Within PBEsol, TaRhNi2 (P4/mmm, tetragonal) is found to have an average volume per atom of 12.7 Å³/atom.

A neutral C interstitial in Ca2HfPt4Ga3 (P-4m2) (30-atom cell) was studied in r2SCAN, where its largest atomic shift in the host crystal equals 0.354 angstrom.

Within PET-MAD-S 1.6 (machine-learned potential), Mg2GeSe4 (Fd-3m, cubic) is found to have an average volume per atom of 23.0 Å³/atom.

Within HSE06, a Zn substitutional on Cu in Ba2ThCu2S5 (C2/m, monoclinic) (1 in 6) is found to have a theoretical width of the largest electronic gap close to EF of 1.602 eV and a theoretical energy gap between occupied and unoccupied states of 0.000 eV. As measured, undoped Ba2ThCu2S5 (C2/m) has a band gap of 1.86 eV (single crystal, single-crystal optical measurement).

Within HSE06, a S substitutional on Te (next to 1 Be) in BeCd4Te5 (Cm, monoclinic) (1 in 15) (remark: doubtful: it includes the strain energy of another functional's geometry) is found to have an energy of substitution of -0.40 eV.

Mg4SiGeO8 (Pmc21, orthorhombic) was studied in PBEsol, where its formation enthalpy equals -2.68 eV/atom.

A La substitutional on Y (20-fold site) in YCuAl2 (C2/m, monoclinic) (1 in 9) was studied in HSE06, where its density of electronic states g(E) within roughly 0.4 eV on either side of the Fermi level equals 0.427 states/eV per atom.

A Hf substitutional on In in A15 Nb3In (1 in 8) was studied in r2SCAN+SOC, where its density of electronic states g(E) within roughly 0.4 eV on either side of the Fermi level equals 1.133 states/eV per atom.

A (010)-oriented surface of La2PdZn (P21/m, monoclinic) (9.2 Å film) was studied in HSE06, where its theoretical band-gap energy equals 0.00 eV.

A Br substitutional on Se in α-GeSe (Pnma, orthorhombic) (1 in 16) was studied in rVV10, where its theoretical width of the largest electronic gap close to EF equals 0.648 eV and its theoretical energy gap between occupied and unoccupied states equals 0.000 eV. In experiments on undoped GeSe (orthorhombic, Pnma), the band gap is 1.14 eV (single crystal).

Within LDA, a (11-20)-oriented surface of CuInS2 (R3m, rhombohedral) (3.9 Å film) (remark: doubtful: it includes the strain energy of another functional's geometry) is found to have a surface energy σ of 0.45 J m⁻².

Within r2SCAN, a (110)-oriented surface of HfIrCoIn (F-43m, cubic) (9.0 Å film) is found to have a density of electronic states g(E) within roughly 0.2 eV on either side of the Fermi level of 0.499 states/eV per atom, an electron spin polarization in an energy window around EF of 2.40 % and a largest atomic spin magnetic moment of 1.397 μ_B.

Ag2CuSnSe4 (I-4, tetragonal) was studied in MACE-MPA-0 (machine-learned potential), where its elastic stiffness c44 equals 16.31 GPa, its Voigt-Reuss-Hill Poisson ratio ν_VRH equals 0.386, its longitudinal wave velocity of the polycrystalline aggregate equals 3.273 km/s, its transverse acoustic velocity vT in polycrystalline form equals 1.409 km/s and its Debye temperature from elastic constants equals 159.2 K.

Within PET-OMAD-S (machine-learned potential), In5PAsSb3 (Imm2, orthorhombic) (remark: without LO-TO splitting) is found to have a highest-frequency Γ mode without LO–TO splitting of 276 cm⁻¹.

The (100) surface of MgLu2Ge2 (P4/mbm) (14.1 Å film) was studied in LDA (remark: doubtful: it includes the strain energy of another functional's geometry), where its surface energy σ equals 1.61 J m⁻².

Within r2SCAN, a Te substitutional on Cl in a sheet of CaZnAsCl (1 in 8) is found to have a unit cell dimension a of 4.133 angstrom, a thickness between the outermost atoms of 10.40 angstrom, an avg. dopant–NN distance (3 neighbors) of 2.984 angstrom and a ΔA_atom/A_atom of 0.000 %.